Calculations on triclinic N [P-1, #2] (uniaxial strain ε = +1.5% along [010]) with rev-vdW-DF2 yield a largest N–ligand distance in the first coordination shell of 1.111 angstrom and a strain averaged over the two transverse directions of -0.544 %.
With PET-OMAD-S (machine-learned potential), we obtain for tetragonal AlGeNaSe4 [I-4, #82] (same cell size and shape as AgAlGeSe4) an elastic stiffness coefficient c44 of 11.45 GPa, a ν_H of 0.402, a polycrystalline P-wave velocity of 3.320 km/s, a transverse elastic wave velocity in the polycrystal of 1.346 km/s and an elastic Debye temperature θ_D of 156.6 K.
Calculations on α-Ga2O3 [R-3c] (+6.75% shear strain between [11-20] and [1-100]) with HSE06 yield an E_onset (α = 10 μm⁻¹) of 5.624 eV, a reflectivity R(λ = 589 nm) of 9.771 %, an index of refraction at 589 nm of 1.909, an imaginary refractive index (589 nm) of 0.000, an index of refraction at 193 nm of 2.170 and an imaginary refractive index (193 nm) of 0.247. In experiments on Ga2O3 (R-3c), the refractive index is 2.01 (film, 269 nm, at 633 nm, spectroscopic ellipsometry).
Calculations on CuSnZn2O4 [Pmm2] with HSE06 yield a maximum site-projected spin moment of 0.756 μB.
With HSE06, we obtain for LaIr2Zn2 [I4/mmm] an elastic stiffness coefficient c33 of 187.5 GPa, an elastic stiffness coefficient c44 of 21.78 GPa, a ν_H of 0.361, a polycrystalline P-wave velocity of 3.765 km/s, a transverse elastic wave velocity in the polycrystal of 1.755 km/s and an elastic Debye temperature θ_D of 221.7 K.
Calculations on tetragonal LaNi2O4 [I41/a, #88] with vdW-DF (remark: doubtful: it includes the strain energy of another functional's geometry) yield an E_form of -1.96 eV per atom.
With PBEsol, we obtain for Mn4Fe2GeSi [P-4m2] (-3.6% biaxial strain in the (001) plane, other dimensions held) a calculated E_gap of 0.00 eV.
Calculations on monoclinic As3CuGe2 [Cc, #9] with r²SCAN yield a lattice parameter a of 6.845 angstrom, a lattice constant b of 11.89 angstrom, a lattice parameter c of 6.864 angstrom, a mass density of 5.460 g/cm^3, an average nearest-neighbour interatomic distance of 2.372 angstrom and a conventional unit-cell parameter β of 109.2 °.
With PBEsol, we obtain for CeAuOS [Cmme] (+5.4% shear strain between [010] and [001]) a spin polarization near the Fermi level of 76.73 %, a maximum site-projected spin moment of 0.704 μB, an energy relative to the unstrained structure of 2.020 meV/atom and a shear component of the stress tensor of 0.637 GPa.
With LDA, we obtain for C8H6N2O2Te4 [P-1] (at 8 GPa) a N(E) within ~0.4 eV of E_F of 0.050 states/eV per atom.
With PBEsol, we obtain for orthorhombic HgS2TeZn2 [Imm2, #44] (remark: without LO-TO splitting) a top zone-centre optical mode of 306 cm^-1.
Calculations on SrCaAu2Ga2 [P-3m1] (-3% uniaxial strain along [0001]) with r²SCAN yield a V/N of 22.9 A^3/atom.
Calculations on orthorhombic MoN2Ta [Pmm2, #25] (ordered, space group Pmm2, 17% unlike pairs) with BEEF-vdW yield a N(E) within ~0.4 eV of E_F of 0.365 states/eV per atom.
Calculations on L10 AuPd with PBEsol (remark: doubtful) yield a N(E) within ~0.4 eV of E_F of 0.948 states/eV per atom.
Calculations on monoclinic Al5IrNb2 [C2/m, #12] with PET-OMat-S (machine-learned potential) yield an E_form of -0.31 eV per atom.
Calculations on triclinic S3Sr2 [P-1, #2] with PBEsol yield a conduction-band effective mass of 0.42 m₀.
Calculations on trigonal BaK2MnO8V2 [P-3m1, #164] ((11-20) in-plane biaxial strain of +1%) with EV93 (remark: doubtful) yield an orientationally averaged effective hole mass (harmonic average) of 8.584 m₀.
With PBEsol+U, we obtain for CmCl3 [P63/m] (+1.2% shear strain between [11-20] and [1-100]) a maximum site-projected spin moment of 6.770 μB, an energy relative to the unstrained structure of 0.194 meV/atom and a shear component of the stress tensor of 0.207 GPa.
Calculations on trigonal BeCdPb2S4 [P3m1, #156] with r2SCAN+rVV10 yield an orientationally averaged effective hole mass (harmonic average) of 1.064 m₀.
With BLYP, we obtain for monoclinic ordered NaAuSe0.5S2.5 [C2, #5] (remark: doubtful) a conduction-band effective mass of 0.69 m₀.
Calculations on Ga2STe2 [Imm2] with OFR2 yield an orientationally averaged effective hole mass (harmonic average) of 0.414 m₀.
Calculations on trigonal Ca2CuGaNi3Si [P3m1, #156] with SOGGA yield a N(E) within ~0.2 eV of E_F of 0.515 states/eV per atom.
Calculations on Ru3Zn2Sn [P-3m1] with PET-OMat-S (machine-learned potential) yield a bulk modulus B_0 of 177 GPa.
With r²SCAN, we obtain for Fe4Co3PdB4 [Amm2] (+3.6% shear strain between [100] and [010]) a N(E) within ~0.4 eV of E_F of 0.567 states/eV per atom, a spin polarization near the Fermi level of -51.96 % and a maximum site-projected spin moment of 2.463 μB.